Formula; Space group; System; measured; Theory; Remark; Result
IrMn; P4/mmm; +3% [110] uniaxial strain; -; LDA; doubtful; "highest spin moment of any atom 0.822 Bohr magnetons; strain-induced change in total energy 13.36 meV atom⁻¹"
dicesium trisulfide; Cmc2_1; -; volume 34.21 Å³/atom (diffraction); PET-MAD-S 1.6 (machine-learned potential); -; mean atomic volume 34.8 A^3/atom
AuCuSn2; Pmma; -; -; LDA; -; electronic density of states near the Fermi level (within about 0.2 eV) 0.337 states/eV per atom
TaNbO5; P21/m; -1.5% biaxial strain in the (001) plane; -; PBE; -; "cell length a 3.813 Å; length of lattice vector b 7.637 Å; c-axis length 6.832 Å; volumetric mass density 6.072 g/cm3; mean NN distance 1.915 Å; minimum first-shell distance around Nb 1.893 Å"